r²SCAN gives barium nickel germanide (BaNi5Ge3) [Cmcm] a shear modulus of elasticity of 55 GPa and a tensile modulus of 143 GPa.

r²SCAN predicts that the (100) facet of ordered ZnSe0.75S0.25 [P-43m] has an E_surf of 0.63 J/m².

Experiment gives V2WO6 (P42/mnm) a density of 6.64 g/cm³ (trirutile, powder, X-ray density). r²SCAN+U gives vanadium tungsten oxide (V2WO6) [P4_2/mnm] a crystal density of 6.61 g/cc and a formation energy ΔEcp relative to the most competing phases of -35 meV per atom.

r²SCAN predicts that La3O3Se [R-3] has a net magnetization of 0.00 μB per atom.

r²SCAN+rVV10 predicts that bismuth tin oxide (Bi2SnO5) [Pnma] has a ΔEf of -1.50 eV per atom.

r²SCAN+rVV10 predicts that the (001) facet of CrO(PO4) [P4/n] has an E_vac − E_VBM of 7.66 eV.

r²SCAN0 predicts that Ruddlesden-Popper barium orthoplumbate has a ΔEf of -2.19 eV per atom.

r²SCAN predicts that copper iron iridium sulfide (CuFeIrS4) [Imma] has a shear modulus of elasticity of 46 GPa and a tensile modulus of 121 GPa.

r²SCAN predicts that the (110) facet of Li-Ni-Zn compound LiNi4Zn8 [I4/mmm] (spin-restricted) has an E_surf of 1.51 J/m².

Boltzmann equation in r²SCAN+U gives iron(III) sulfate fluoride [C2/c] (remark: without scattering by spins) a ratio of maximum to minimum directional lattice thermal conductivity at 300 K from the Boltzmann transport equation with r2SCAN+U of 2.69, a r2SCAN+U BTE phonon thermal conductivity κph in the direction of poorest heat conduction at 300 K of 1.98 W m-1 K-1 and a r2SCAN+U direction-averaged lattice thermal conductivity κL at 300 K of 3.87 W m-1 K-1.

HSE06 predicts that BaSrLaBiO6 [P-1] has an ω_max(Γ) in HSE06 without LO-TO splitting of 652 1/cm, a HSE06 IIR of the most intense line of 997 km/mol per formula unit, a volume-normalized sum of all IR mode intensities calculated with HSE06 of 50.78 km/mol per Å³ and a relative contribution of the most intense peak to the total infrared intensity at the HSE06 level of 12 %.

r²SCAN+rVV10 gives Sr3GeO5 [I4cm] a ΔEf of -2.84 eV per atom.

HSE06 predicts that CaGeTe2 [Pm] has a total (electronic + ionic) dielectric constant of 23.2.

HSE06 predicts that dysprosium oxide telluride [I4/mmm] has a total (electronic + ionic) dielectric constant of 22.7.

r²SCAN+U gives scandium vanadium oxide (ScVO3) [Ibca] (temperature: 300) a four-phonon contribution to the total scattering rate of heat-carrying phonons at 300 K (BTE, r2SCAN+U) of 2.1 % and a mean free path at which the normalized cumulative κph reaches 0.5 at 300 K in r²SCAN+U BTE calculations of 86.5 nm.

HSE06 predicts that lanthanum tin nitride (La6Sn3N2) [I4/mmm] has a crystal density of 6.16 g/cc and a formation energy ΔEcp relative to the most competing phases of 2 meV per atom.

r²SCAN gives hafnium zirconium nitride (HfZr2N4) [Pnma] a crystal density of 8.05 g/cc and a cohesive energy of 7.11 eV per atom.

r²SCAN+U predicts that Na2Ni3O5 [P-1] has a mean free path at which the normalized cumulative κph reaches 0.5 at 300 K in r²SCAN+U BTE calculations of 33.0 nm and a four-phonon contribution to the total scattering rate of heat-carrying phonons at 300 K (BTE, r2SCAN+U) of 4.2 %.

r²SCAN+U gives divanadium trioxide [Ibca] a calculated Kane energy parameter of the lowest vertical band-to-band transition of 0.00 eV, a calculated blueshift of the optical absorption onset from the electronic band gap of 0.29 eV, a Δn(589 nm) of 0.133 and an optical constant n at 589 nm of 2.37.

r²SCAN gives AlB2-type ThAl2 a bulk modulus of 91 GPa.

r²SCAN predicts that the (110) facet of lanthanum nickel nitride (La2NiN3) [Immm] has an E_vac − EF of 3.40 eV.

r²SCAN+rVV10 gives magnesium bismuth oxide (Mg3Bi2O) [Cmcm] a net magnetization of 0.00 μB per atom.

Boltzmann equation in r²SCAN+rVV10 gives K2GeP2 [Ibam] a coherence fraction κC/(κP + κC) at 300 K from r2SCAN BTE calculations of 7.45 %, a ratio of maximum to minimum directional lattice thermal conductivity at 300 K from the Boltzmann transport equation with the r2SCAN functional of 2.54, a lowest directional κL at 300 K (r2SCAN, phonon BTE) of 1.29 W m-1 K-1, a mean relative phonon linewidth at 300 K (BTE, r2SCAN) of 2.58 % and an average lattice thermal conductivity at 300 K from the Boltzmann transport equation with r2SCAN of 2.03 W m-1 K-1.

r²SCAN+U gives lanthanum magnesium manganese oxide (La2MgMnO6) [P2_1/c] (gap: HSE06, wavelength: 193, thickness: 500) a calculated Kane energy parameter of the lowest vertical band-to-band transition of 0.00 eV.

r²SCAN predicts that tantalum arsenide (Ta5As4) [I4/m] has a ΔEf of -0.60 eV per atom.

r²SCAN predicts that lithium indium chromium sulfide (LiInCr4S8) [F-43m] has a crystal density of 3.68 g/cc, a formation energy ΔEcp relative to the most competing phases of -31 meV per atom and a cohesive energy of 4.07 eV per atom.

r²SCAN predicts that rhodium palladium indium carbide (Rh4Pd2In2C) [P4/mmm] has a ΔEf of -0.28 eV per atom.

r²SCAN+rVV10 gives sodium indium selenide (NaInSe2) [Fd-3m] a ΔEf of -1.00 eV per atom.

Experimentally, InSb (F-43m) has a volume of 34.12 Å³/atom (diffraction). r²SCAN+rVV10 predicts that wurtzite indium monoantimonide [P6_3mc] has a volume of 34.7 Å3/atom.

As measured, CaAl4O7 (C2/c) has a density of 2.91 g/cm³ (printed as relative density). r²SCAN gives grossite (monocalcium dialuminate) a crystal density of 2.90 g/cc, a formation energy ΔEcp relative to the most competing phases of 2 meV per atom and a cohesive energy of 6.34 eV per atom.

r²SCAN gives Fe4RhSn [P4/mmm] a ΔEf of 0.05 eV per atom.

HSE06 predicts that Li2BeSiS4 [I-4] has an a-axis lattice thermal conductivity at 300 K (BTE, HSE06) of 15.53 W m-1 K-1, a phononic thermal conductivity κph parallel to the crystallographic b axis at 300 K from the BTE at the HSE06 level of 15.53 W m-1 K-1, a BTE-predicted c-direction phonon thermal conductivity κph at 300 K in HSE06 of 16.81 W m-1 K-1, a mean free path above which phonons carry half of the heat at 300 K (Boltzmann transport, HSE06) of 87.3 nm, a mean phonon thermal conductivity κph at 300 K for isotopically pure material (Boltzmann transport, HSE06) of 16.21 W m-1 K-1 and a four-phonon scattering rate normalized to the total rate for heat-carrying phonons at 300 K (BTE at the HSE06 level) of 7.9 %.